At the DFT (LDA) level, monoclinic ordered W0.5Mo0.5Se2 in Cm shows a theoretical direct band gap of 1.293 eV. In the lab, W0.5Mo0.5Se2 (alloy, P63/mmc) shows a smallest direct gap of 1.56 eV (optical absorption at room temperature).